Hf2Pt3Si4 (P-3m1) by r²SCAN -> reflectance at 589 nm 45.05 %, refractive index at 589 nm 3.871, extinction coefficient at 193 nm 1.968
Ge$_{2}$Bi$_{2}$Te$_{5}$ (Cm), -0.8% equibiaxial strain in (100) by WC -> calculated smallest direct gap 0.361 eV
Cu$_{2}$B$_{2}$S$_{3}$Se (Pc), ε_[100] = -1.5%, uniaxial by r²SCAN -> median energy of the optical transitions 5.693 eV, energy relative to the unstrained cell 1.804 meV/atom, uniaxial stress, positive in tension -2.560 GPa
V$_{7}$Pd$_{9}$ intermetallic (I4/mmm) by HISS -> density of states within about 0.4 eV of the Fermi level 0.536 states/eV per atom
iridium germanide IrGe$_{4}$ (P3$_{1}$21), ε_[11-20] = +1%, uniaxial by HSE -> volume 17.4 Å³ per atom
Pb3MgS4 (Cmmm) by GW (G0W0@r²SCAN) -> onset of strong absorption (10 per μm) 2.468 eV, reflectance at 589 nm 33.60 %, refractive index at 589 nm 3.748, extinction coefficient at 589 nm 0.191, refractive index at 193 nm 1.030, extinction coefficient at 193 nm 2.022
calcium lutetium titanium phosphide CaLu$_{2}$TiP$_{4}$ (P2/m) by SCAN+rVV10 (remark: doubtful: it includes the strain energy of another functional's geometry) -> energy of formation -1.41 eV per atom
TaSSe (R3m) by rev-vdW-DF2 -> density 7.816 g/cm³, mean distance to the nearest neighbour 2.519 Å, lattice constant a 3.382 Å, lattice constant c 18.79 Å, mean distance from the Ta site to its 6 nearest neighbours 2.542 Å
6H-Ba$_{4}$Ta$_{2}$O$_{9}$ (P6$_{3}$/m), ε_[1-100] = +2.4%, uniaxial by HSE -> calculated smallest direct gap 5.622 eV, energy relative to the unstrained cell 3.113 meV/atom, uniaxial stress, positive in tension 2.263 GPa
Ag2P2O7 (C2/m) by r²SCAN -> energy of formation -1.60 eV per atom
zinc phosphide ZnP$_{2}$ (Pna2$_{1}$), P = 5 GPa by GGA-PBEsol -> volume 18.3 Å³ per atom [expt.: ZnP2 (P43212) at ambient pressure: volume = 19.82 Å³/atom (diffraction)]
Ca$_{2}$LaPt$_{2}$PdGe$_{3}$ (Amm2) by PET-OMat-S (machine-learned potential) -> lowest optical phonon at the zone centre (negative if imaginary) 56.09 cm⁻¹